First-principles data

## PdAuSn<sub>8</sub> in C222
vdW-DF-C09 results
electronic DOS in a window of about ±0.2 eV centered on the Fermi energy: 0.402 states/eV per atom

## EuPdSn in Pnma
PBE+U results
formation energy per atom: -0.77 eV atom⁻¹

## Pb3S2Se in Immm, -0.75% uniaxial strain along [100]
optB88-vdW results
volume: 28.5 Å³ per atom

## Ta5NbC6 in P-6
rSCAN results
electronic DOS in a window of about ±0.4 eV centered on the Fermi energy: 0.442 states/eV per atom

## rhombohedral GeSe
rSCAN results
remark: doubtful: it relaxed to a cell whose proportions differ from the given one's by over 8%; without LO-TO splitting
highest phonon wavenumber at q = 0 (without LO–TO splitting): 190 cm^-1
observed: GeSe (gamma, hexagonal layered, P63mc): highest zone-centre phonon = 269 cm⁻¹ (Raman spectroscopy)

## V<sub>4</sub>Fe<sub>4</sub>CO in Pmmm, lattice parameters set to Mn<sub>4</sub>Fe<sub>4</sub>CO values
GGA-PBEsol results
calculated band gap E<sub>g</sub>: 0.00 eV

## AuInSn in F-43m
r²SCAN results
electronic DOS in a window of about ±0.2 eV centered on the Fermi energy: 0.310 states/eV per atom
mean Fermi velocity ⟨v<sub>F</sub>⟩: 11.46 10⁵ m/s

## W<sub>2</sub>ReO<sub>9</sub> in Cmmm
PET-OMAD-S (machine-learned potential) results
shear modulus (VRH average): 113.0 GPa
VRH-averaged elastic modulus E: 280.9 GPa
ν<sub>VRH</sub>: 0.243
polycrystalline longitudinal elastic wave velocity v<sub>l</sub>: 7.165 km/s
transverse elastic wave velocity in the polycrystal: 4.172 km/s
Debye temperature from elastic constants: 560.2 K